DFT results

rVV10 predicts that W4S2Te3Se3 (Pm) has an incompressibility of 49 GPa.

GGA-PBEsol predicts that Cs2PoI6 (Fm-3m, No. 225) (remark: without LO-TO splitting) has a maximum zone-center phonon frequency (no LO-TO splitting) of 141 1/cm.

r²SCAN gives monoclinic Cu2SiS3 (Cc, No. 9) (at 10 GPa) a cell volume per atom of 15.9 Å³/atom.

SevenNet-l3i5 (machine-learned potential) gives PbFe2F6 (P-31m, No. 162) (remark: doubtful: it relaxed to a cell whose proportions differ from the given one's by over 8%) a second-order elastic constant C44 of 24.13 GPa, a Poisson's ratio (Voigt–Reuss–Hill average) of 0.371, a longitudinal wave velocity of the polycrystalline aggregate of 4.030 km s⁻¹, a shear sound speed (polycrystalline) of 1.825 km s⁻¹ and a Debye temperature from elastic constants of 244.9 K.

GGA-PBEsol predicts that InAu2Bi (Pmma, No. 51) has a cell volume per atom of 23.7 Å³/atom.

r²SCAN predicts that Cs2TlAlCl6 (Fm-3m, No. 225) (on the lattice of Cs2TlRhCl6) has an incompressibility of 26 GPa.

optPBE-vdW predicts that Lu2ZnSi2 (Immm, No. 71) has a cell volume per atom of 19.3 Å³/atom.

r²SCAN gives Au2CuSn4 (C2/m) (+4.5% biaxial strain in the (010) plane, other dimensions held) a density of electronic states g(E) within roughly 0.2 eV on either side of the Fermi level of 0.381 states/eV per atom and a mean in-plane normal stress in the tension-positive convention of 5.325 GPa.

In the lab, C20H8N2S4 (P21) at ambient pressure shows a volume of 12.16 Å³/atom (298 K, diffraction). optPBE-vdW gives C20H8N2S4 (P21) (at 6 GPa) a cell volume per atom of 9.8 Å³/atom.

GGA-PBEsol gives W3MoN4 (Fmm2) a density of electronic states g(E) within roughly 0.4 eV on either side of the Fermi level of 0.511 states/eV per atom and an energy relative to the Imm2 ordering of 0.658 meV atom⁻¹.

GGA-PBEsol predicts that AgHgCdSiS4 (I-4, No. 82) has a cell volume per atom of 23.2 Å³/atom.

Experiment gives unstrained RbVBr3 (P63/mmc) a volume of 29.85 Å³/atom (diffraction). GGA-PBEsol gives RbVBr3 (P6_3/mmc, No. 194) (-1.5% uniaxial strain along [1-100]) a cell volume per atom of 29.2 Å³/atom.

MACE-MPA-0 (machine-learned potential) gives In3AlNSb3 (P3m1, No. 156) a cell volume per atom of 29.2 Å³/atom.

r²SCAN predicts that Mn3CoPtNi (P4mm) has a computed bandgap of 0.00 eV.

r²SCAN gives PbHg3SSe3 (P3m1, No. 156) (-4.5% biaxial strain in the (0001) plane, other dimensions held) a strain energy per atom of 42.09 meV atom⁻¹ and a mean in-plane normal stress in the tension-positive convention of -5.185 GPa.

HSE06 gives InGa6Sb7 (R3, No. 146) a density of 5.528 g/cm³, an average distance from each atom to its closest neighbor of 2.667 angstrom, a unit cell dimension a of 11.59 angstrom, a lattice parameter c of 10.73 angstrom and an average of the 4 shortest interatomic distances from the Sb site of 2.684 angstrom.

GGA-PBEsol predicts that BeMnS2 (I-42d) has a direction-averaged hole mass mh (harmonic mean) of 1.358 m_0, a largest on-site spin moment of 3.920 μB and a 50th-percentile optical transition energy of 4.967 eV.

GGA-PBEsol gives Mg5BeNiO8 (Immm) a cell volume per atom of 9.2 Å³/atom.

PET-OMat-S (machine-learned potential) predicts that NiPd2Co (I4/mmm) (remark: without LO-TO splitting) has a maximum zone-center phonon frequency (no LO-TO splitting) of 227 1/cm.

HSE06 gives CsAuSe2 (P4/mbm, No. 127) (at 2 GPa) a ΔV/V0 of -8.521 %.

GGA-PBEsol predicts that NbCu7 (Fm-3m, No. 225) (remark: doubtful) has a density of electronic states g(E) within roughly 0.2 eV on either side of the Fermi level of 0.680 states/eV per atom and a largest on-site spin moment of 0.715 μB.

GGA-PBEsol predicts that Ta3Nb5N8 (P-6m2, No. 187) (P-6m2 order with 6% unlike pairs) has a heat of formation of -1.37 eV atom⁻¹.

GGA-PBEsol predicts that HfTa4C3N (Cm, No. 8) (+1% uniaxial strain along [100]) has a computed bandgap of 0.00 eV.

SOGGA predicts that Hg3ZnSe4 (Amm2) (+0.5% biaxial strain in the (100) plane) has a cell volume per atom of 27.0 Å³/atom.